r²SCAN predicts that Al3PSb2 in Cm has a lattice parameter a of 7.266 Å, a lattice constant b of 12.60 Å and a cell length c of 4.199 Å.
HSE06@PBE gives the (001) face of GeSiO4 in P21/c (7.1 Å thick) an E_vac − E_CBM of 3.68 eV.
r²SCAN gives dhcp Al a N(E) within ~0.2 eV of EF of 0.376 states/eV per atom and a Fermi-surface average of vF of 13.58 10⁵ m/s.
HSE06@PBE predicts that a neutral Se-on-Te antisite defect in a sheet of InGaSeTe (36 atoms/cell) has a calculated largest spacing between adjacent energy levels near the Fermi level of 1.308 eV and a calculated energy separation between the highest filled and lowest empty states of 1.308 eV.
GGA-PBE gives the (11-20) face of GaAlO3 in R3c (4.9 Å thick) a calculated electronic band gap of 1.91 eV. Experiment gives GaAlO3 (alloy, R-3c) a band gap of 6.45 eV (film, XPS energy-loss onset).
GGA-PBEsol gives Ge6SnSi in Pm a mean atomic volume of 23.8 Å3/atom.
GGA-PBEsol predicts that a neutral O interstitial in InGaAl2O6 in Cm (30-atom cell, from the pure elements) has an E_form of 1.86 eV.
GGA-PBEsol predicts that the (100) face of HfZrN2 in Pmmn (7.9 Å thick) has a N(E) within ~0.2 eV of EF of 0.532 states/eV per atom.